Crystal & Symmetry & System & Method & Remark & Result & measured \\
\hline
Al2CGe & P6_3/mmc & - & r2SCAN meta-GGA & - & volume 13.1 Å3/atom & - \\
zinc-blende CdS & F-43m & at p = 4 GPa & PET-MAD-S 1.6+D3(BJ) (machine-learned potential) & - & volume 23.6 Å3/atom & CdS (F-43m) at ambient pressure: volume = 24.81 Å³/atom (diffraction) \\
AuCu3-type Ga3Sc & - & (111) biaxial strain, ε = -2.25% & DFT (PBEsol) & doubtful & λ 0.472 & unstrained Ga3Sc (Pm-3m): electron–phonon coupling constant = 0.45 (by McMillan's formula, inverted McMillan formula from Tc and the Debye temperature) \\
Mg2BaSb2 & P-3m1 & at p = 1.5 GPa & DFT (PBEsol) & - & mh* (harmonic average over directions) 0.227 m₀ & - \\
HfSiC2 & P3m1 & - & SevenNet-l3i5+D3(BJ) (machine-learned potential) & without LO-TO splitting & top zone-centre optical mode 859 1/cm & - \\
AlSrSi & P-6m2 & - & DFT (PBEsol) & - & electron-phonon resistivity at 300 K 49.3 μΩ-cm & - \\
GaAgRuTi & I-4m2 & in the unit cell of TiRuAgAl & DFT (PBEsol) & - & B0 172 GPa & - \\
wurtzite GaN & P6_3mc & (0001) biaxial strain, ε = -2.25% & GW (G0W0 from PBEsol) & - & calculated lowest direct bandgap 3.273 eV & unstrained GaN (P63mc): band gap = 3.44 eV (direct) \\
ilmenite-type SnMgO3 & - & - & DFT (PBEsol) & - & volumetric mass density 5.592 g/cm^3; average nearest-neighbor distance 2.045 Å; a 5.279 Å; unit-cell parameter c 14.10 Å; mean nearest-neighbour (NN) distance of tin for a coordination number of 6 2.090 Å & a = 5.25, c = 14.09 Å (ilmenite, X-ray diffraction) \\
PbBrCl & P4/nmm & - & PBE0@PBE & - & calculated lowest direct bandgap 4.451 eV & - \\
wurtzite AlN & - & - & PBE+D3 & - & volume 10.5 Å3/atom & volume = 10.43 Å³/atom (diffraction) \\
Zr2CN & R-3m & - & DFT (PBEsol) & - & volume 12.3 Å3/atom & - \\
galena (PbS) & Fm-3m & (001) biaxial strain, ε = +3.6% & DFT (PBE) & - & volume 28.8 Å3/atom & unstrained PbS (Fm-3m): volume = 25.86 Å³/atom (120 K, diffraction) \\
6H-SiC & P63mc & +3% uniaxial strain along [0001], other dimensions held & DFT (PBEsol) & - & conduction-band effective mass 0.67 m₀ & unstrained SiC (6H, P63mc): electron mass = 0.69 m_e \\
Cu2CdGeTe4 & I-42m & on the lattice of Cu2CdSnTe4 & r2SCAN meta-GGA & - & average nearest-neighbor distance 2.662 Å; average of the 4 shortest interatomic distances from the Ge site 2.684 Å & - \\
alpha-quartz SiO2 & P3_121 & (0001) biaxial strain, ε = -0.5% & DFT (PBEsol) & - & strain energy Es 0.322 meV atom⁻¹; mean in-plane normal stress in the tension-positive convention -0.421 GPa & - \\